First-principles data

r2SCAN run on Al2Fe3Si3 in P-1 finished: modulus of rigidity (G) = 132 GPa, elastic modulus (E) = 322 GPa [expt.: shear modulus 102 GPa (polycrystal, 98% dense, ultrasonic sound velocities), Young's modulus 249 GPa (polycrystal, 98% dense, ultrasonic sound velocities)]
r2SCAN run on InLi13Nb14O28 in P3 finished: modulus of rigidity (G) = 95 GPa, elastic modulus (E) = 237 GPa
r2SCAN run on RuB2 (ruthenium diboride) in R-3m finished: modulus of rigidity (G) = 191 GPa, elastic modulus (E) = 475 GPa [expt.: RuB2 (Pmmn): Young's modulus 366 GPa (polycrystal, nanoindentation)]
r2SCAN+rVV10 run on Ca4Sn3Te7 in R-3m finished: modulus of rigidity (G) = 26 GPa, elastic modulus (E) = 66 GPa
r2SCAN+rVV10 run on RuIn15Sb16 in I-4m2 finished: modulus of rigidity (G) = 19 GPa, elastic modulus (E) = 50 GPa
r2SCAN run on B2 MnNi finished: modulus of rigidity (G) = 70 GPa, elastic modulus (E) = 183 GPa
r2SCAN run on Na2ZrO3 (sodium zirconate) in Fddd finished: modulus of rigidity (G) = 63 GPa, elastic modulus (E) = 157 GPa
r2SCAN+D4 run on C32H34BO4N in P1 finished: modulus of rigidity (G) = 3 GPa, elastic modulus (E) = 8 GPa